C₂₈H₂₆N₄S₄ (No. 2); HSE06; computed band gap 1.20 eV
Pm2GeCl2 (R-3m); HSE06 (remark: 4f levels left out); computed band gap 0.43 eV
cesium rubidium manganese bromide (Cs₂RbMn₂Br₇) (No. 139); r2SCAN+U+rVV10; computed band gap 3.84 eV
strontium silver antimonide (SrAg₂Sb₂) (No. 129); HSE06; computed band gap 0.00 eV
CsNiBr4 (C2/m); HSE06; computed band gap 0.00 eV
Te (No. 58); HSE06; computed band gap 0.00 eV; vs experiment: Te (P3121): band gap 0.34 eV (300 K)
InGaSn (I4mm); HSE06; computed band gap 0.00 eV
Rb(NH3)2Se (C2/c); r2SCAN+rVV10; computed band gap 0.00 eV
titanium iron nickel antimonide (Ti₂FeNiSb₂) (No. 160); HSE06; computed band gap 1.51 eV
platinum telluride (PtTe) (No. 131); HSE06; computed band gap 0.08 eV; vs experiment: PtTe (R-3m): band gap 0 eV (a metal, no gap)
TlOs(PO₄)₂ (No. 147); HSE06; computed band gap 2.23 eV
Mg2ZnS3 (Cc); HSE06; computed band gap 4.10 eV
sodium magnesium cobalt oxide (Na₂MgCo₃O₈) (No. 12); HSE06; computed band gap 2.84 eV
weberite-type Na₂Te₂O₇; HSE06; computed band gap 2.69 eV
MgMnF5 (P21/c); HSE06; computed band gap 4.19 eV
lanthanum palladium telluride (LaPdTe) (No. 187); r2SCAN+rVV10; computed band gap 0.00 eV
Rh-Pt-Sn compound Rh₈Pt₂Sn (No. 12); HSE06; computed band gap 0.00 eV
Rh-Pt compound Rh₅Pt₄ (No. 139); r2SCAN; computed band gap 0.00 eV
Ta-Co-Ru compound Ta₆CoRu₅ (No. 12); r2SCAN; computed band gap 0.00 eV
Zr4CSe5 (C2/m); r2SCAN; computed band gap 0.00 eV
strontium nickel nitride (Sr₈Ni₃N₈) (No. 12); HSE06; computed band gap 1.38 eV
C₁₆H₁₅FN₂O₄ (No. 2); HSE06; computed band gap 4.17 eV
Ag₃IrI₂F₆ (No. 12); HSE06; computed band gap 0.34 eV
C₁₄H₁₆O₂ (No. 2); HSE06; computed band gap 5.69 eV